DFT results

crystal; space group; functional; volume per atom [Å³ per atom]; experiment
YScPdPt; F4̄3m, no. 216; r2SCAN; 19.5; -
TlAcSn₂Cl₈; P1̄, no. 2; r²SCAN+rVV10; 27.3; -
Sr₃Ni₄Ge₄; Immm, no. 71; r2SCAN; 19.8; -
LuPtSn; P6̄2m, no. 189; r2SCAN; 20.8; -
Sc₆O; P3̄1m, no. 162; r2SCAN; 20.9; -
PaNp₄S₁₀; I4/m, no. 87; r2SCAN; 23.0; -
La₃Ag₄P₄O₂; I4/mmm, no. 139; r2SCAN; 19.2; -
Zr₃ZnIn; P2₁/m, no. 11; r2SCAN; 20.9; -
Li₂TlPSe₄; I4̄2m, no. 121; r²SCAN+rVV10; 24.2; -
KS2O3; Cc; r2SCAN; 18.3; volume 18.19 Å³/atom (diffraction)
NaNpTiO₆; P3̄1c, no. 163; r2SCAN; 13.6; -
C₁₁H₁₃NO₃; P1̄, no. 2; r²SCAN+rVV10; 8.6; -